Crystal & Space group & System & Method & Result & experiment \\
\hline
B1 HfN & - & under 20 GPa pressure & DFT (PBE) & volume 10.8 Å³/atom & HfN (Fm-3m) at ambient pressure: volume 11.53 Å³/atom (diffraction) \\
LaO$_{2}$Rb & #166 & at the lattice parameters of KLaO$_{2}$ & HSE06@PBE & calculated band gap 4.78 eV & - \\